Computed values

BLYP run on ZrRuC in P-62m finished: formation energy = -0.34 eV atom⁻¹
PBE run on lautite (CuAsS) finished: cell volume per atom = 20.1 Å3/atom; vs measured: volume 19.37 Å³/atom (diffraction)
EAM (force field) run on CsCl-type iron monoaluminide, -0.8% biaxial strain in the (001) plane finished: E_strain = 0.449 meV atom⁻¹, mean in-plane normal stress in the tension-positive convention = -0.649 GPa
PET-OMat-S+D3(BJ) (machine-learned potential) run on Cs₆ZnSnTe₆ in Cm finished: cell volume per atom = 47.9 Å3/atom
PBEsol+U run on SrMgNi₄O₈ in I-4m2, spins alternating (100) planes (remark: doubtful: it includes the strain energy of another functional's geometry) finished: energy with respect to the ferromagnetically initialized state = -14.16 meV per Ni atom
GFN1-xTB (tight binding) run on SiGe in Amm2, +2.4% biaxial strain in the (100) plane finished: E_strain = 11.77 meV atom⁻¹, mean in-plane normal stress in the tension-positive convention = 3.264 GPa
PBEsol run on Ga₃AlAs₃Sb in Amm2 finished: formation energy = -0.27 eV atom⁻¹
PBEsol run on wüstite (iron(II) oxide) finished: length of lattice vector a = 4.249 Å, ρ = 6.221 g/cm3, average nearest-neighbor distance = 2.124 Å, shortest O–neighbor distance in the first coordination shell = 2.124 Å, longest O bond length in the first coordination shell = 2.124 Å; vs measured: a = 4.332 Å (rock-salt, cubic, 300 K, stoichiometric FeO), density 5870 kg/m³